Q: What does r2SCAN+U give for Rb2TiO3 (Cmce)?
A: The formation energy is -2.61 eV/atom.

Task: estimate the r2SCAN result for orthorhombic Gd2O4Sr (Pnma, no. 62).
Answer: largest atomic moment 6.85 μB, magnetisation 0.00 T and lead of parallel spins over the best other order -3 meV per magnetic atom
Experimentally, it has an ordered moment of 6.8 μB (for Gd, 1.6 K, powder neutron diffraction).

Q: What does PBEsol give for MgSi10C10 (P3m1)?
A: The magnetic moment is 0.00 μB/atom.

Task: estimate the r2SCAN result for ScMn3Co8Si4 (Pm-3m).
Answer: density 7.32 g/cm³, energy above competing phases 24 meV/atom, cohesive energy 4.88 eV/atom and states at Fermi level 0.24 per eV per atom

Q: What does r2SCAN+rVV10 give for orthorhombic HgSe (Pnma, no. 62)?
A: The hole mass in the heaviest direction is 2.44 mₑ, the holes' distance to the next band at their edge is 0.01 eV, the holes' least distance to the next band, among the states near their edge is 0.00 eV and the distance from the holes' edge to the other spin's is 0.00 eV.
Experiment gives HgSe (zinc blende, F-43m) a hole mass of 0.78 m_e (single value).

Task: estimate the r2SCAN, with independent particles result for tetragonal IrOs2Si4 (I4_1/a, no. 88).
Answer: film's extinction coefficient k at 365 nm 1.98 and film's refractive index n at 365 nm 3.74

Q: What does PBEsol give for hexagonal CNOs4Tc4 (P-6m2, no. 187)?
A: The magnetic moment is 0.00 μB/atom.

Task: estimate the r2SCAN result for orthorhombic Cs2Se4Zn3 (Ibam, no. 72).
Answer: magnetic moment 0.00 μB/atom

Task: estimate the r2SCAN+rVV10 result for hexagonal BeGeHf2Te (P-6m2, no. 187).
Answer: volume 18.1 Å³/atom

Task: estimate the r2SCAN result for monoclinic Bi3ClS4 (P2_1/m, no. 11).
Answer: volume 33.0 Å³/atom

Task: estimate the r2SCAN result for phenakite-type Be2GeO4 (temperature: 300).
Answer: lattice thermal conductivity in its best direction at 300 K by the Boltzmann equation in r2SCAN 43.06 W/(m K), mean lattice thermal conductivity with one isotope of each element at 300 K by the Boltzmann equation in r2SCAN 34.65 W/(m K), share of the heat-carrying phonons' scattering that is by four-phonon collisions at 300 K by the Boltzmann equation in r2SCAN 2.4 %, free path beyond which half of the heat is carried at 300 K by the Boltzmann equation in r2SCAN 242.0 nm, lattice thermal conductivity along a at 300 K by the Boltzmann equation in r2SCAN 27.79 W/(m K) and lattice thermal conductivity along b at 300 K by the Boltzmann equation in r2SCAN 27.79 W/(m K)

Task: estimate the HSE06 result for monoclinic AlAs2LiSi7 (C2/m, no. 12).
Answer: lattice thermal conductivity in its best direction at 300 K by the Boltzmann equation in HSE06 19.52 W/(m K)

Task: estimate the r2SCAN result for hexagonal Al2Li (P6_3/mmc, no. 194).
Answer: magnetic moment 0.00 μB/atom

Q: What does HSE06+D3 give for SrCaIn4Sb2As2 (P-3m1)?
A: The computed least direct gap is 0.24 eV, the density is 5.67 g/cm³ and the energy above competing phases is 25 meV/atom.

Task: estimate the Boltzmann equation in r2SCAN+U, with Al's mass set to 96 result for rhombohedral AlB2MoO6 (R-3, no. 148) (temperature: 300, mass of: Al, mass: 96.0) (remark: without scattering by spins).
Answer: lattice thermal conductivity along b at 300 K by the Boltzmann equation in r2SCAN+U, with one element's mass changed 29.48 W/(m K) and lattice thermal conductivity along c at 300 K by the Boltzmann equation in r2SCAN+U, with one element's mass changed 23.71 W/(m K)

Q: What does Meep, on r2SCAN+rVV10 with the gap of HSE06 give for triclinic O10SbV3 (P1, no. 1) (gap: HSE06, wavelength: 248, period: 100, width: 27, height: 150)?
A: The wire-grid extinction ratio at 248 nm is 43.3 dB and the wire-grid transmittance at 248 nm is 49 %.

Task: estimate the r2SCAN+U result for güggenite (Cu2MgO3).
Answer: formation energy -1.54 eV/atom

Q: What does HSE06 give for rhombohedral BeS2Zn (R3m, no. 160)?
A: The computed band gap is 3.86 eV.

Q: What does r2SCAN give for tetragonal BeSb2Si (I-42d, no. 122)?
A: The bulk modulus is 62 GPa.

Q: What does r2SCAN give for rhombohedral GaY4Zn3 (R-3m, no. 166)?
A: The magnetic moment is 0.00 μB/atom.

Task: estimate the r2SCAN+rVV10 result for SiP (P-6c2).
Answer: magnetic moment 0.00 μB/atom

Q: What does r2SCAN give for orthorhombic Ba4Ge2MgN6 (Fddd, no. 70)?
A: The computed band gap is 2.25 eV.

Task: estimate the Boltzmann equation in r2SCAN+rVV10 result for AgIn2SbTe2 (I-4m2).
Answer: ratio of the best direction's lattice thermal conductivity to the worst's at 300 K by the Boltzmann equation in r2SCAN 1.61, lattice thermal conductivity in its worst direction at 300 K by the Boltzmann equation in r2SCAN 1.55 W/(m K), mean width of the phonons, as a share of their frequency, in r2SCAN with dispersion forces at 300 K 3.6 % and mean lattice thermal conductivity at 300 K by the Boltzmann equation in r2SCAN 2.19 W/(m K)

Task: estimate the Boltzmann equation in r2SCAN+U, with Pb's mass set to 69 result for monoclinic MoO4Pb2 (P2_1/c, no. 14) (temperature: 300, mass of: Pb, mass: 69.0) (remark: without scattering by spins).
Answer: mean lattice thermal conductivity at 300 K by the Boltzmann equation in r2SCAN+U, with one element's mass changed 3.37 W/(m K), lattice thermal conductivity in its best direction at 300 K by the Boltzmann equation in r2SCAN+U, with one element's mass changed 4.13 W/(m K), lattice thermal conductivity in its worst direction at 300 K by the Boltzmann equation in r2SCAN+U, with one element's mass changed 2.98 W/(m K), ratio of the best direction's lattice thermal conductivity to the worst's at 300 K by the Boltzmann equation in r2SCAN+U, with one element's mass changed 1.39, mean lattice thermal conductivity with one isotope of each element at 300 K by the Boltzmann equation in r2SCAN+U, with one element's mass changed 3.37 W/(m K) and lattice thermal conductivity along a at 300 K by the Boltzmann equation in r2SCAN+U, with one element's mass changed 4.13 W/(m K)